First-principles data

Calculations on the (01-1) face of triclinic SrZnMnP2O8 [P-1, No. 2] with r2SCAN+U yield a ΔE_ads(H2O) at a metal/metalloid cation site of -0.86 eV, a ΔE_ads(NH3) at a metal/metalloid cation site of -0.81 eV and a H2O adsorption energy minus NH3 adsorption energy on a metal/metalloid cation of -0.05 eV.
With DD-RSH-CAM with spin-orbit coupling, we obtain for triclinic K3SbO [P1, No. 1] a theoretical Eg^dir − Eg (DD-RSH-CAM) of 0.13 eV.
With r2SCAN+rVV10, we obtain for trigonal Pt3ScCs [P-3m1, No. 164] a V/N of 31 Å3/atom.
With r2SCAN meta-GGA, we obtain for orthorhombic FeTiGe [Pnma, No. 62] a maximum on-site magnetic moment of 2.49 Bohr magnetons, a magnetisation μ0M of 0.55 T, an absolute value of the spin polarization at EF of 43 % and a ferromagnetic stabilization energy relative to the lowest competing magnetic order of 44 meV per magnetic atom.
Calculations on rhombohedral Gd15PbO24 [R-3, No. 148] with r2SCAN, at 300 K yield a DOS effective mass of electrons mde of 2.55 m0 and a hole density-of-states effective mass of 4.69 m0.
With r2SCAN meta-GGA, we obtain for MgHf12PbGe4C6 [P-6] a shear elastic modulus of 99 GPa and a tensile modulus of 241 GPa.
With r2SCAN meta-GGA, we obtain for MgIn2Ge3O10 [Amm2] a magnetic moment per atom of 0.0 μB per atom.
With the study of a defect (r2SCAN, against HSE06's band edges), we obtain for an interstitial Au atom in zinc silicate-III an E_form (mid-gap Fermi level, growth conditions favoring the defect) of 2.25 eV and an interstitial incorporation energy of gold from its elemental phase, with the Fermi level at the centre of the band gap of 2.25 eV.
With DFT (PBEsol), we obtain for the (001) face of triclinic IrZr24O47 [P1, No. 1] a specific surface energy of 1.4 J m⁻².
Calculations on hexagonal Nb3SbSe6 [P6322, No. 182] with r2SCAN+rVV10, with faces that a learned potential relaxed and DFT didn't yield a formation energy of a 5 nm nanoparticle from MLIP-relaxed slabs (no DFT relaxation) of -0.725 eV per atom.
Calculations on tetragonal Zn3Li4S5 [I-4m2, No. 119] with r2SCAN meta-GGA yield a shear elastic modulus of 35 GPa and a tensile modulus of 89 GPa.
With r2SCAN+U, we obtain for a neutral O vacancy in monoclinic Co5Li4Ge3O16 [P2, No. 3] (O-rich growth conditions) a defect formation enthalpy ΔHf of 2.7 eV.
Calculations on the (101) face of tetragonal SnZn2HgLi2S6 [P-4, No. 81] with r2SCAN meta-GGA yield a specific surface energy of 0.6 J m⁻².
With r2SCAN meta-GGA, we obtain for Mg2PdF6 [P42/mnm] a magnetic moment per atom of 0.0 μB per atom.
With r2SCAN+rVV10, we obtain for trigonal Mg3Si2Te6 [P-31c, No. 163] an E_form of -0.6 eV per atom.
With r2SCAN meta-GGA, we obtain for W3Au2Si6 [Immm] a magnetic moment per atom of 0.0 μB per atom.
With r2SCAN meta-GGA, we obtain for tetragonal Pb2RuHf2 [I4/mmm, No. 139] a calculated density of 12.46 g/cm³, an energy above the convex hull of competing phases of 151 meV per atom, an atomization energy per atom of 5.17 eV per atom and a DOS(EF) of 0.70 per eV per atom.
With r2SCAN meta-GGA, we obtain for NaSc5Ir4Ag2 [P4/nmm] an E_form of -0.8 eV per atom.
Calculations on the (101) face of triclinic Sc3Ge6SbTe12 [P-1, No. 2] with r2SCAN+rVV10 yield a specific surface energy of 0.3 J m⁻².
Calculations on orthorhombic MgSe2 [Pnnm, No. 58] with HSE06 hybrid DFT yield a theoretical band gap Eg of 2.0 eV.
With r2SCAN meta-GGA, we obtain for M'-type gadolinium tantalate a maximum on-site magnetic moment of 6.87 Bohr magnetons, a magnetisation μ0M of 0.00 T and a ferromagnetic stabilization energy relative to the lowest competing magnetic order of -1 meV per magnetic atom. As measured, GdTaO4 (C2/c) has a saturation moment per atom of 1.147 μB (powder, saturating magnetisation at 2 K and 9 T).
With r2SCAN meta-GGA, we obtain for ZrMo2N4 [Pbcn] a V/N of 11 Å3/atom.
With r2SCAN meta-GGA, we obtain for orthorhombic Ti2Th2La2TlCsO12 [Pmma, No. 51] a V/N of 16 Å3/atom.
Calculations on Cr2MoO6 [P-421m] with r2SCAN+U yield an E_form of -2.1 eV per atom.
With r2SCAN meta-GGA, we obtain for monoclinic Li2B6O9F2 [Cc, No. 9] a shear elastic modulus of 20 GPa and a tensile modulus of 51 GPa.
With r2SCAN meta-GGA, we obtain for Pt2AsP3 [P21] a calculated density of 9.52 g/cm³, an energy above the convex hull of competing phases of 19 meV per atom and an atomization energy per atom of 4.78 eV per atom.
Calculations on Mg12Cd4Se15 [I-43m] with HSE06 hybrid DFT yield a theoretical Eg^dir of 3.14 eV.
Calculations on orthorhombic GaZr6Sc3Ge7Te [Pmmn, No. 59] with r2SCAN+rVV10 yield a magnetic moment per atom of 0.0 μB per atom.
Calculations on the (102) face of tetragonal Al2TaSc [P4/mmm, No. 123] with r2SCAN meta-GGA yield a WF of 4.1 eV.
Calculations on NaRhP2O7 [P21/c] with r2SCAN+rVV10 yield a V/N of 11 Å3/atom.
With DD-r2SCANH with spin-orbit coupling, we obtain for hexagonal Al6GaSb7 [P63, No. 173] an excess of the smallest direct bandgap over the fundamental bandgap at the DD-r2SCANH level of 0.00 eV.
Calculations on the (211) face of tetragonal SnGe4 [I41/a, No. 88] with r2SCAN+rVV10 yield a WF of 4.5 eV.